Q: What does GGA-PBEsol give for orthorhombic ZnCdAl₄O₈ [Amm2]?
A: The crystal density is 5.391 g/cm^3, the average distance from each atom to its closest neighbor is 1.933 Å, the lattice constant a is 9.634 Å, the b is 2.831 Å, the cell parameter along the c axis is 9.343 Å and the average distance from Zn to its 6 nearest neighbors is 2.177 Å.

Task: estimate the GGA-PBEsol result for Nb_Ti in monoclinic TiAl [C2/m] (site fraction 1/18).
Answer: DOS near EF (about ±0.4 eV) 0.674 states/eV per atom

Q: What does DFT-LDA give for neutral Nᵢ in Ag (calculated in a cell of 27 atoms) (remark: doubtful)?
A: The DOS near EF (about ±0.4 eV) is 0.326 states/eV per atom.

Task: estimate the PET-OMat-S (machine-learned potential) result for neutral Asᵢ in monoclinic GaAl₅As₆ [C2/m] (36-atom supercell, referenced to the pure elements).
Answer: formation energy 1.05 eV

Q: What does GGA-PBE give for the (11-20) surface of La2FeAlO6 [R-3] (8.3 Å film) (remark: not the ground state)?
A: The CBM depth below vacuum is 4.49 eV.

Q: What does r²SCAN give for N_O (site 3 of 4) in orthorhombic ordered Sn₀.₇₅Ge₀.₂₅O₂ [Pmmm] (site fraction 1/16)?
A: The lattice constant a is 3.142 Å, the b is 6.608 Å, the cell parameter along the c axis is 6.700 Å, the avg. dopant–NN distance (3 neighbors) is 2.075 Å and the change in cell volume per atom is 1.046 %.

Q: What does GGA-PBEsol give for Pd?
A: The V/N is 14.5 Å^3/atom.
Experiment gives Pd (Fm-3m) a volume of 14.75 Å³/atom (diffraction).

Q: What does SevenNet-l3i5 (machine-learned potential) give for rhombohedral Mg₃Al₂O₆ [R3m]?
A: The B0 is 155 GPa.

Q: What does r²SCAN give for Sb_Se (next to 2 Ge and 1 Sn) in monoclinic ordered Sn₀.₅Ge₀.₅Se₂ [P2/m] (site fraction 1/16)?
A: The DOS near EF (about ±0.4 eV) is 0.290 states/eV per atom.

Q: What does GGA-PBEsol give for Sn_Mg in MgMnO₃ ilmenite (site fraction 1/8)?
A: The calculated largest energy gap near the Fermi level is 1.541 eV and the calculated occupied-unoccupied gap is 0.025 eV.

Q: What does PBEsol+D3(BJ) give for I_Se in trigonal Se [P3₁21] (site fraction 1/27) (remark: doubtful: it includes the strain energy of another functional's geometry)?
A: The ΔE_sub is 0.44 eV.

Task: estimate the PET-OMAD-S (machine-learned potential) result for monoclinic In₆As₅Sb [Cm].
Answer: formation energy per atom -0.17 eV/atom

Q: What does DFT-LDA give for neutral Vac_In in trigonal YScInN₃ [P3m1] (24-atom supercell, referenced to the pure elements) (remark: doubtful: it includes the strain energy of another functional's geometry)?
A: The formation energy is 5.35 eV.

Q: What does MACE-MPA-0 (machine-learned potential) give for tetragonal ordered Hf₀.₈Zr₀.₂N [I4/mmm]?
A: The single-crystal elastic constant C44 is 104.2 GPa and the polycrystalline Poisson's ratio ν (Hill average) is 0.300.

Task: estimate the GGA-PBE result for a (010)-oriented M'-YTaO₄ surface (10.8 Å thick film).
Answer: calculated bandgap energy 4.12 eV
Measurements on YTaO4 (P2/c) find an optical gap of 5.1 eV (at an unstated temperature, from absorption and luminescence, on a powder).

Q: What does GGA-PBE give for monoclinic CaMgH₄ [P2₁/m]?
A: The B0 is 41 GPa.